Simulation summary

PBE gives GaAlAsSb (space group P3m1, trigonal) a lowest optical phonon frequency at Γ (imaginary shown as negative) of 49.02 cm-1.
SevenNet-0 (machine-learned potential) gives TaSTe (space group F-43m, cubic) (lattice parameters set to ReSTe values) a lowest optical phonon frequency at Γ (imaginary shown as negative) of 45.65 cm-1.
r2SCAN gives rock-salt SrS (space group Fm-3m) (+3% uniaxial strain along [001], other dimensions held) a lowest optical phonon frequency at Γ (imaginary shown as negative) of 143.3 cm-1.
MACE-MPA-0 (machine-learned potential) gives AgCu3Co2Sn2 (space group R3m, rhombohedral) a lowest optical phonon frequency at Γ (imaginary shown as negative) of 14.27 cm-1.
SevenNet-l3i5 (machine-learned potential) gives Pb2ZrHfO6 (space group P4/mmm, tetragonal) a lowest optical phonon frequency at Γ (imaginary shown as negative) of -153.0 cm-1.
PBE gives Sc3TlN (space group Pm-3m, cubic) a lowest optical phonon frequency at Γ (imaginary shown as negative) of 123.4 cm-1.
PBEsol gives PdNi (space group P-3m1, trigonal) a lowest optical phonon frequency at Γ (imaginary shown as negative) of 68.92 cm-1.
PET-OMat-S (machine-learned potential) gives Fe2CoPd (space group P4/mmm, tetragonal) a lowest optical phonon frequency at Γ (imaginary shown as negative) of 111.1 cm-1.
r²SCAN+rVV10 predicts that SnPtTe4 (space group P-3m1, trigonal) has a lowest optical phonon frequency at Γ (imaginary shown as negative) of 29.15 cm-1.
PBE predicts that K3P (space group P6_3/mmc, hexagonal) has a lowest optical phonon frequency at Γ (imaginary shown as negative) of 57.40 cm-1.
PBEsol gives CaSrHg2 (space group Fm-3m, cubic) a lowest optical phonon frequency at Γ (imaginary shown as negative) of 49.00 cm-1.
revPBE+D3(BJ) predicts that β-InSe (space group P6_3/mmc, hexagonal) has a lowest optical phonon frequency at Γ (imaginary shown as negative) of 16.76 cm-1.
PET-OMAD-S (machine-learned potential) predicts that LuCu2Li (space group Fm-3m, cubic) (lattice parameters set to LuCu2In values) has a lowest optical phonon frequency at Γ (imaginary shown as negative) of 84.17 cm-1.
When unstrained LiGaO2 (Pna21) is measured, the electronic permittivity is 3.05 (along a) and the refractive index is 1.7653 (single crystal, at 580 nm, greatest principal value). PBEsol predicts that LiGaO2 (space group P4_12_12, tetragonal) (lattice parameters set to LiAlO2 values) has a lowest optical phonon frequency at Γ (imaginary shown as negative) of 69.24 cm-1, a mean high-frequency relative permittivity of 3.255, a directionally averaged long-wavelength refractive index of 1.804 and an optical anisotropy Δn (n_e − n_o) of -0.033.
PBE predicts that InN (space group F-43m) (+1% uniaxial strain along [111]) has a lowest optical phonon frequency at Γ (imaginary shown as negative) of 430.8 cm-1.
PET-OMat-S (machine-learned potential) predicts that Cu3Zn3P4 (space group P-43m) has a lowest optical phonon frequency at Γ (imaginary shown as negative) of 56.58 cm-1.
PBE gives TiNbAl6 (space group Cmmm, orthorhombic) (uniaxial strain ∥ [100]: -1.5%, transverse dimensions constant) a lowest optical phonon frequency at Γ (imaginary shown as negative) of 157.8 cm-1.
MACE-MPA-0 (machine-learned potential) predicts that PbCuS2 (space group P4/mmm) has a lowest optical phonon frequency at Γ (imaginary shown as negative) of -137.4 cm-1.
GFN1-xTB (tight binding) gives CuAu-ordered Ga2PAs (space group P-4m2) a lowest optical phonon frequency at Γ (imaginary shown as negative) of 75.92 cm-1.
PET-OMat-S (machine-learned potential) predicts that Ti4Nb4C5 (space group Cm, monoclinic) has a lowest optical phonon frequency at Γ (imaginary shown as negative) of 177.2 cm-1.
MACE-MPA-0 (machine-learned potential) gives Ti12In2TlSn (space group P-6m2, hexagonal) a lowest optical phonon frequency at Γ (imaginary shown as negative) of 65.89 cm-1.
PBE gives YLuAl2O6 (space group I-42m, tetragonal) a lowest optical phonon frequency at Γ (imaginary shown as negative) of -194.1 cm-1.
PET-OMAD-S (machine-learned potential) gives tetragonal WSi2 (space group I4/mmm) (-1.2% uniaxial strain along [110]) a lowest optical phonon frequency at Γ (imaginary shown as negative) of 253.1 cm-1.
PET-OMat-S (machine-learned potential) predicts that Ni2Zn2SbAs (space group P4mm, tetragonal) (uniaxial strain ∥ [001]: -0.5%) has a lowest optical phonon frequency at Γ (imaginary shown as negative) of 83.56 cm-1.